Computed values

Task: estimate the SevenNet-0 (machine-learned potential) result for orthorhombic YNi2Zn (Pmma).
Answer: formation energy -0.44 eV per atom

Q: What does HSE06 hybrid DFT give for hexagonal IrCu15 (P-6m2)?
A: The formation energy is 0.04 eV per atom.

Q: What does RPA@r²SCAN give for cubic Cu3Ga (Fm-3m)?
A: The formation energy is -0.11 eV per atom.

Q: What does GGA-PBEsol give for NaAlS2 (I-42d)?
A: The formation energy is -1.22 eV per atom.

When NbC (Fm-3m) is measured, the formation enthalpy is -141 kJ/mol.
Task: estimate the OFR2 result for hexagonal NbC (P6_3/mmc).
Answer: formation energy -0.69 eV per atom

Task: estimate the mBEEF result for monoclinic Rb2LiI3Br6 (C2/m) (remark: doubtful: it includes the strain energy of another functional's geometry).
Answer: formation energy -1.08 eV per atom

Q: What does GGA-PBEsol give for orthorhombic MgSc3S (Cmmm)?
A: The formation energy is -0.75 eV per atom.

Task: estimate the optB88-vdW result for MoCo (Pnma) (remark: doubtful: it includes the strain energy of another functional's geometry).
Answer: formation energy 0.06 eV per atom

Task: estimate the PET-OMat-S (machine-learned potential) result for monoclinic TiZrCoSi2 (C2/m).
Answer: formation energy -0.84 eV per atom

Task: estimate the r2SCAN meta-GGA result for tetragonal Zn4O3Se (I-42m).
Answer: formation energy -1.32 eV per atom

Q: What does vdW-DF2 give for monoclinic SbAlPAs (Cm) (remark: doubtful: it includes the strain energy of another functional's geometry)?
A: The formation energy is -0.12 eV per atom.

Task: estimate the MS1 result for hexagonal Zr4RuAlC2 (P-6m2).
Answer: formation energy -0.60 eV per atom